First-principles data

Formula  Symmetry  Case  Functional  Remark  Result  experiment
K2CuAs  Cmcm  neutral As vacancy, 32-atom cell  PW91  doubtful: the moment doesn't fit the electron count, so bands are partly filled on this k-mesh  calculated widest DOS gap near the Fermi level E_F 0.815 eV; calculated HOMO-LUMO energy gap ΔE_HL 0.000 eV  -
In2GaAlO6  P-6m2  -  HSE03  -  calculated widest DOS gap near the Fermi level E_F 3.308 eV; calculated HOMO-LUMO energy gap ΔE_HL 3.308 eV  -
ZnSnO3  R32  Sb substituting for Sn, 1 in 8  GGA-PBE  -  calculated widest DOS gap near the Fermi level E_F 0.769 eV; calculated HOMO-LUMO energy gap ΔE_HL 0.000 eV  undoped ZnSnO3 (R-3): band gap = 3.7 eV (powder, optical absorption)
CdZnTe2  P3m1  As substituting for Te (next to 3 Cd and 1 Zn), 5.56% As  PBE0  -  calculated widest DOS gap near the Fermi level E_F 1.141 eV; calculated HOMO-LUMO energy gap ΔE_HL 0.755 eV; net spin magnetization integrated over the cell 1 Bohr magnetons; highest spin magnetic moment among all atomic sites 0.142 Bohr magnetons  -
ordered Mg0.5Zn0.5O  P3m1  Mn atom occupying a Zn lattice site (site 3 of 3), x_Mn = 16.7%  HSE06  doubtful: the step to a band edge, which was taken from another method's bands, may not hold here  calculated widest DOS gap near the Fermi level E_F 0.302 eV; calculated HOMO-LUMO energy gap ΔE_HL 0.302 eV  Mg0.5Zn0.5O (alloy, P63mc): band gap = 4.5 eV (film)
SiC  P-6m2  neutral O at an interstitial site, periodic cell with 36 atoms  rev-vdW-DF2  doubtful: the moment doesn't fit the electron count, so bands are partly filled on this k-mesh  calculated widest DOS gap near the Fermi level E_F 1.272 eV; calculated HOMO-LUMO energy gap ΔE_HL 0.000 eV  undoped SiC (phase not stated): band gap = 3.25 eV
GeSb2Se2Te2  -  neutral Se vacancy (next to 3 Sb) in a sheet, periodic cell with 28 atoms  optB88-vdW  -  calculated widest DOS gap near the Fermi level E_F 0.258 eV; calculated HOMO-LUMO energy gap ΔE_HL 0.258 eV  -
hexagonal La2O3  -  -  GGA-PBEsol  -  calculated widest DOS gap near the Fermi level E_F 3.784 eV; calculated HOMO-LUMO energy gap ΔE_HL 3.784 eV  band gap = 5.5 eV (optical edge)
ordered SnS0.25Se1.75  Pm  neutral Sn vacancy (site 1 of 4), periodic cell with 24 atoms  r²SCAN+rVV10  -  calculated widest DOS gap near the Fermi level E_F 0.468 eV; calculated HOMO-LUMO energy gap ΔE_HL 0.468 eV  -
Al3PAsSb  Cm  -  PBE+D3(BJ)  -  calculated widest DOS gap near the Fermi level E_F 0.914 eV; calculated HOMO-LUMO energy gap ΔE_HL 0.914 eV  -
GeS2  Ibam  biaxially strained by -2.4% in the (001) plane  PBE0  -  calculated widest DOS gap near the Fermi level E_F 3.301 eV; calculated HOMO-LUMO energy gap ΔE_HL 3.301 eV  unstrained GeS2 (phase not stated): band gap = 3.4 eV
ordered SnZr0.5Ti0.5O3  R3m  -  r²SCAN  -  calculated widest DOS gap near the Fermi level E_F 2.373 eV; calculated HOMO-LUMO energy gap ΔE_HL 2.373 eV  -